| Crystal | Space group | System | experiment | Method | Remark | Result |
|---|---|---|---|---|---|---|
| RuNaF6 | P312 | - | - | r2SCAN | doubtful | m_h* (harmonic average over directions) 5.512 m_e |
| ordered ZnSe0.5Te0.5 | P3m1 | at p = 0.5 GPa | - | Stillinger-Weber (force field) | without LO-TO splitting | highest phonon wavenumber at q = 0 (without LO–TO splitting) 323 1/cm |
| ordered In0.5Ga0.25Al0.25As0.75P0.25 | Cm | -1% equibiaxial strain in (001) | - | HSE06 | - | computed minimum direct energy gap 1.306 eV; strain energy 1.935 meV per atom; mean in-plane stress σ_∥ (positive = tensile) -1.260 GPa |
| MgAg2SiSe4 | I-42m | +3% uniaxial strain along [001], other dimensions held | - | N12-SX | - | computed E_g 1.77 eV |
| PbV2O6 | C2/m | - | PbV2O6 (Pnma): formation enthalpy -1842 kJ/mol (room-temperature solution calorimetry) | r2SCAN | - | formation energy from the elements -2.29 eV atom⁻¹ |
| AuK3CsCl3 | Pm-3m | +1.5% equibiaxial strain in (111) | - | LDA | - | strain energy 0.784 meV per atom; mean in-plane stress σ_∥ (positive = tensile) 0.280 GPa |
| NbCo2Al3 | P4/mmm | - | - | HSE06 | - | V/N 12.9 A^3/atom |
| 2H-WSe2 | - | - | smallest direct gap 1.71 eV (2H, 77 K, A exciton transition energy, exciton binding not added) | MN15-L | - | computed minimum direct energy gap 1.577 eV |